rock-salt ZrC in Fm-3m, +3% biaxial strain in the (110) plane | HSE06 hybrid DFT (remark: without LO-TO splitting) | ω_max(Γ): 409 cm-1 [experiment: unstrained ZrC (Fm-3m): zone-centre TO phonon 13 THz (zone-centre optical mode, TO and LO not distinguished)]
CaAu2Ge2 in I4/mmm | r2SCAN+rVV10 | formation enthalpy: -0.47 eV per atom
Be2Zn3CdTe6 in P1 | DFT (PBEsol) | one-third of the trace of the high-frequency dielectric tensor: 8.546 | orientationally averaged refractive index in the long-wavelength limit: 2.923
Sc3BiSe4Te2 in Cm | r2SCAN meta-GGA (remark: doubtful) | one-third of the trace of the high-frequency dielectric tensor: 9.881 | orientationally averaged refractive index in the long-wavelength limit: 3.143
CaPtN in P4/mmm | r2SCAN-L | formation enthalpy: -0.82 eV per atom
GaAlAsSb in P3m1 | PET-OMat-S (machine-learned potential) | lowest ω_opt(Γ) (< 0 if imaginary): 54.58 cm-1
TiZrSn2As2 in P4mm, in the TiZrSn2Sb2 lattice | HSE06 hybrid DFT | density of states within about 0.2 eV of the Fermi energy: 0.450 states/eV per atom
Rb2ZnGeSe4 in I-42m | PET-OMAD-S (machine-learned potential) | mean atomic volume: 27.3 Å^3/atom
MgLaSn in P63/mmc | OFR2 | mean atomic volume: 26.9 Å^3/atom
TiNiZnIn in F-43m | r2SCAN meta-GGA | lowest ω_opt(Γ) (< 0 if imaginary): 124.7 cm-1
CsScS2 in P-3m1 | DFT-LDA | lowest ω_opt(Γ) (< 0 if imaginary): 64.27 cm-1
HfMo2N in Cmmm | BLYP | formation enthalpy: -0.43 eV per atom
CsRbCaH4 in I4mm | PET-OMAD-S+D3(BJ) (machine-learned potential) | single-crystal elastic constant C44: 12.27 GPa | ν (Hill average): 0.198 | longitudinal sound velocity vl (polycrystalline): 3.627 km/s | polycrystalline transverse sound velocity: 2.226 km/s | Debye temperature from elastic wave velocities: 268.7 K
In6P2AsSb3 in P3m1 | SevenNet-l3i5 (machine-learned potential) | mean atomic volume: 31.9 Å^3/atom
ZrPd2O6 in P-31m | HSE06 hybrid DFT | calculated smallest direct gap: 2.752 eV
In2AlGaS4 in I-42m | BEEF-vdW | lowest ω_opt(Γ) (< 0 if imaginary): -49.24 cm-1
ordered Ga0.8Al0.2P in I-4 | mTASK | calculated bandgap energy: 2.66 eV
ordered GaTe0.25Se0.75 in Pm | r2SCAN+D3(BJ) (remark: doubtful) | electron effective mass: 0.30 mₑ
Au2CdGeTe4 in I-42m, in the Au2CdSiTe4 lattice | LAK | density of states within about 0.2 eV of the Fermi energy: 0.041 states/eV per atom
Zr3BN in R32, in the Zr3CN lattice | LAK | calculated bandgap energy: 0.00 eV
rock-salt AgCl in Fm-3m | RS-DDH | calculated smallest direct gap: 5.018 eV [experiment: smallest direct gap 5.1 eV (roughly, at an unstated temperature, from the absorption edge)]
Sr4PtAu in P4/mmm | DFT (PBEsol) | in-plane ρ0 × λ (⊥ c): 23.08 10⁻¹⁶ Ω m² | ν (Hill average): 0.364 | longitudinal sound velocity vl (polycrystalline): 2.692 km/s | polycrystalline transverse sound velocity: 1.246 km/s | Debye temperature from elastic wave velocities: 129.3 K
Sc2InO in R-3m | HSE06 hybrid DFT | lowest ω_opt(Γ) (< 0 if imaginary): 102.8 cm-1
HgBe2S2Se in R3m | DFT (PBEsol) | formation enthalpy: -0.59 eV per atom
GeSi3C3Sn in R3m | OFR2 | mean atomic volume: 14.0 Å^3/atom
Sn3Se2I2 in C2/m | r2SCAN+rVV10 | lowest ω_opt(Γ) (< 0 if imaginary): 25.91 cm-1
ScInC in R-3m | DFT (PBEsol) | compression modulus: 83 GPa
RbGeSbI6 in P312 | SevenNet-0 (machine-learned potential) | compression modulus: 7 GPa
LiAg3HfSe4 in P-43m | DFT (PBEsol) | single-crystal elastic constant C44: 11.21 GPa | ν (Hill average): 0.320 | longitudinal sound velocity vl (polycrystalline): 2.976 km/s | polycrystalline transverse sound velocity: 1.531 km/s | Debye temperature from elastic wave velocities: 174.2 K
Ag2CdSnSTe3 in Cm, under uniaxial strain of -1% in the [010] direction | r2SCANh | calculated bandgap energy: 0.66 eV
SbInSe3 in P21/m, in the SbInS3 lattice | DFT (PBEsol) | calculated smallest direct gap: 0.752 eV [experiment: unstrained SbInSe3 (Pnma): band gap 0.92 eV (optical measurement)]
RhNiCuGa in F-43m | PET-OMat-S (machine-learned potential) (remark: without LO-TO splitting) | ω_max(Γ): 232 cm-1